First-principles data

ZnIn2Se4 (space group I-4), +1.5% biaxial strain in the (001) plane by PET-OMAD-S (machine-learned potential) → atomic volume 27 Å3/atom [observed: unstrained ZnIn2Se4 (I-4): volume 26.60 Å³/atom (diffraction)]
ScAlN2 (space group P3m1) by DFT (PBEsol) → direction-averaged optical dielectric constant 5.945